{"compound": "orthorhombic ZrZnAlIn", "space_group": "Pmmm", "method": "PET-OMat-S (machine-learned potential)", "volume [Å³/atom]": 18.8}
{"compound": "cadmium silicon diphosphide chalcopyrite", "system": "pressurized to 0.5 GPa", "method": "PET-OMAD-S (machine-learned potential)", "volume [Å³/atom]": 20.8}
{"compound": "NaGaSSe", "space_group": "I212121", "method": "LDA", "volume [Å³/atom]": 23.4}
{"compound": "Hg5Se3Te2", "space_group": "R3m", "method": "HSE06", "volume [Å³/atom]": 31.8}
{"compound": "hexagonal Hf₆PtAl₂", "space_group": "P6̄2m", "system": "(112̄0) biaxial strain, ε = -2%", "method": "HSE06", "volume [Å³/atom]": 19.8}
{"compound": "tetragonal Cs₂TlVSe₄", "space_group": "I4̄2m", "system": "uniaxial [110] strain of -0.75%", "method": "HSE06", "volume [Å³/atom]": 36.7}
{"compound": "TaAu2", "space_group": "I4/mmm", "method": "HSE06", "volume [Å³/atom]": 17.2}
{"compound": "Au3AsS4", "space_group": "Pmn21", "method": "r2SCAN", "volume [Å³/atom]": 25.6}
{"compound": "tetragonal HfRhPtAl", "space_group": "I4̄m2", "method": "HSE06", "volume [Å³/atom]": 15.7}
{"compound": "tetragonal SrCaSb", "space_group": "I4/mmm", "method": "r2SCAN+SOC", "volume [Å³/atom]": 34.6}
{"compound": "tetragonal Sn₃Ge₂Pb", "space_group": "I4̄m2", "method": "r2SCAN", "volume [Å³/atom]": 31.9}
{"compound": "tetragonal BaGaAl", "space_group": "P4/nmm", "method": "r2SCAN", "volume [Å³/atom]": 27.9}
{"compound": "orthorhombic Ni₅Sn", "space_group": "Cmmm", "method": "r2SCAN", "volume [Å³/atom]": 11.8}
{"compound": "monoclinic W₂Ti₂Te₅Se₃", "space_group": "Pm", "method": "r2SCAN+rVV10", "volume [Å³/atom]": 24.8}
{"compound": "Sc2RuZn2", "space_group": "I4/mmm", "method": "HSE06", "volume [Å³/atom]": 17.3}
{"compound": "rhombohedral tetraarsenic triselenide", "space_group": "R3̄m", "method": "rVV10", "volume [Å³/atom]": 24.0}
{"compound": "monoclinic CaP₂", "space_group": "P2₁/m", "method": "r2SCAN", "volume [Å³/atom]": 20.3}
{"compound": "orthorhombic Y₃Au₃Ag₃Al₂Ga", "space_group": "Imm2", "method": "HSE06", "volume [Å³/atom]": 19.7}
{"compound": "γ-titanium monoaluminide", "method": "PET-OMAD-S (machine-learned potential)", "volume [Å³/atom]": 15.8}
{"compound": "tetragonal Cd₃Hg₂Se₅", "space_group": "I4̄m2", "method": "MACE-MPA-0+D3(BJ) (machine-learned potential)", "volume [Å³/atom]": 29.3}
{"compound": "rhombohedral Mg₂CdZn₂O₅", "space_group": "R3̄m", "system": "uniaxial [11̄00] strain of -0.75%", "method": "PET-MAD-S 1.6 (machine-learned potential)", "volume [Å³/atom]": 10.2}
{"compound": "rhombohedral MgCd₄Se₅", "space_group": "R3m", "system": "(0001) biaxial strain, ε = -2.4%", "method": "PBEsol", "volume [Å³/atom]": 27.0}
{"compound": "monoclinic Hf₃Fe₂CoPt₆", "space_group": "C2/m", "method": "MACE-MPA-0 (machine-learned potential)", "volume [Å³/atom]": 15.3}
{"compound": "InNbO4", "space_group": "F-43m", "expt.": "InNbO4 (P2/c): volume = 11.96 Å³/atom (diffraction)", "method": "MACE-MPA-0 (machine-learned potential)", "volume [Å³/atom]": 30.6}
{"compound": "hexagonal HfCu₂", "space_group": "P6/mmm", "method": "HISS", "volume [Å³/atom]": 15.1}
{"compound": "hexagonal Y₃CoAl₃Si₂", "space_group": "P6̄2m", "method": "WC", "volume [Å³/atom]": 18.4}
{"compound": "delafossite PdCoO₂", "space_group": "R3̄m", "system": "(101̄0) biaxial strain, ε = +1.6%", "method": "r2SCAN+SOC", "volume [Å³/atom]": 10.4}
{"compound": "orthorhombic TiMo₂", "space_group": "Cmme", "method": "PBEsol", "volume [Å³/atom]": 15.6}
{"compound": "orthorhombic germanium(II) bromide", "space_group": "P2₁2₁2₁", "expt.": "GeBr2 (P21/c): volume = 30.49 Å³/atom (diffraction)", "method": "rVV10", "volume [Å³/atom]": 30.4}
{"compound": "tetragonal Ti₃Cu₂", "space_group": "I4/mmm", "system": "pressurized to 4 GPa", "method": "MACE-MPA-0 (machine-learned potential)", "volume [Å³/atom]": 14.6}
{"compound": "rhombohedral AuNiS₂", "space_group": "R3̄m", "method": "SevenNet-l3i5 (machine-learned potential)", "volume [Å³/atom]": 17.6}
{"compound": "TaN", "space_group": "P-62m", "system": "at 6 GPa", "expt.": "TaN (P-62m) at ambient pressure: volume = 11.34 Å³/atom (diffraction)", "method": "r2SCAN", "volume [Å³/atom]": 11.2}